{"formula": "LiCaAl3N4", "sg": "I41/a", "xc": "DFT-r2SCAN", "heat of formation [eV atom⁻¹]": -1.39}
{"formula": "Rb2Mn3O4", "sg": "C2/c", "xc": "DFT-r2SCAN", "heat of formation [eV atom⁻¹]": -1.75}
{"formula": "Li8CoO6", "sg": "P63cm", "xc": "r2SCAN+U", "heat of formation [eV atom⁻¹]": -1.87}
{"formula": "Sc2N", "sg": "R-3m", "xc": "DFT-PBEsol", "heat of formation [eV atom⁻¹]": -1.40}
{"formula": "In2VO5", "sg": "Pnma", "xc": "DFT-r2SCAN", "heat of formation [eV atom⁻¹]": -2.14}
{"formula": "rhombohedral LaOF", "experimental value": "formation enthalpy -1211 kJ/mol (powder, 298 K, oxide melt drop solution calorimetry)", "xc": "DFT-r2SCAN", "heat of formation [eV atom⁻¹]": -4.16}
{"formula": "ScNi4Zn", "sg": "F-43m", "xc": "DFT-r2SCAN", "heat of formation [eV atom⁻¹]": -0.38}
{"formula": "Sc2ZnS", "sg": "P63/mmc", "xc": "DFT-r2SCAN", "heat of formation [eV atom⁻¹]": -1.12}
{"formula": "MnGa4O8", "sg": "C2/m", "xc": "DFT-r2SCAN", "heat of formation [eV atom⁻¹]": -2.06}
{"formula": "BaAu2SiS4", "sg": "I222", "xc": "r2SCAN+rVV10", "heat of formation [eV atom⁻¹]": -0.98}
{"formula": "TcAl", "sg": "P4/nmm", "xc": "DFT-r2SCAN", "heat of formation [eV atom⁻¹]": -0.46}
{"formula": "Mg2CdO3", "sg": "I4/mmm", "xc": "r2SCAN+rVV10", "heat of formation [eV atom⁻¹]": -2.33}
{"formula": "Nb7B4C4", "sg": "Immm", "xc": "DFT-r2SCAN", "heat of formation [eV atom⁻¹]": -0.76}
{"formula": "Sr2FeAlO6", "sg": "Fm-3m", "xc": "r2SCAN+U", "heat of formation [eV atom⁻¹]": -2.58}
{"formula": "CaCu2O4", "sg": "I41/a", "xc": "DFT-r2SCAN", "heat of formation [eV atom⁻¹]": -1.50}
{"formula": "Sn2MoO6", "sg": "P42/mnm", "xc": "HSEsol", "heat of formation [eV atom⁻¹]": -1.80}
{"formula": "VFeCo4Ga2", "sg": "I41/amd", "xc": "DFT-r2SCAN", "heat of formation [eV atom⁻¹]": -0.28}
{"formula": "Sc2Au3Ga5", "sg": "Ibam", "xc": "DFT-r2SCAN", "heat of formation [eV atom⁻¹]": -0.48}
{"formula": "RbTl(SO4)2", "sg": "R32", "xc": "r2SCAN+rVV10", "heat of formation [eV atom⁻¹]": -1.55}
{"formula": "LuMg2", "sg": "Fd-3m", "xc": "DFT-r2SCAN", "heat of formation [eV atom⁻¹]": -0.04}
{"formula": "LiFeP", "sg": "P4/nmm", "xc": "DFT-PBEsol", "heat of formation [eV atom⁻¹]": -0.71}
{"formula": "BaMg2Se3", "sg": "Cmcm", "xc": "r2SCAN+rVV10", "heat of formation [eV atom⁻¹]": -1.74}
{"formula": "KBaZn4As4", "sg": "P4/mmm", "xc": "r2SCAN+rVV10", "heat of formation [eV atom⁻¹]": -0.62}
{"formula": "Ga2SnTe", "sg": "I-42d", "xc": "r2SCAN+rVV10", "heat of formation [eV atom⁻¹]": -0.17}
{"formula": "Ag2HgSnSe2S2", "sg": "C2", "xc": "DFT-r2SCAN", "heat of formation [eV atom⁻¹]": -0.30}
{"formula": "ordered In1.5Ga0.5O3", "sg": "R-3", "case": "ISPIN = 1", "xc": "DFT-r2SCAN", "heat of formation [eV atom⁻¹]": -1.89}
{"formula": "LaCoNiAs2", "sg": "I-4m2", "xc": "DFT-r2SCAN", "heat of formation [eV atom⁻¹]": -0.83}
{"formula": "Cs2Pt3Se4", "sg": "Fmmm", "xc": "DFT-r2SCAN", "heat of formation [eV atom⁻¹]": -0.84}
{"formula": "Sc4ZrN4", "sg": "C2/m", "xc": "DFT-r2SCAN", "heat of formation [eV atom⁻¹]": -1.93}
{"formula": "BaLa2O2", "sg": "I4/mmm", "case": "ISPIN = 1", "xc": "DFT-r2SCAN", "heat of formation [eV atom⁻¹]": -2.41}
{"formula": "CaOsSi2", "sg": "P21/m", "xc": "DFT-r2SCAN", "heat of formation [eV atom⁻¹]": -0.58}
{"formula": "ordered GaSe0.5S0.5", "sg": "P-6m2", "xc": "r2SCAN+rVV10", "heat of formation [eV atom⁻¹]": -0.71}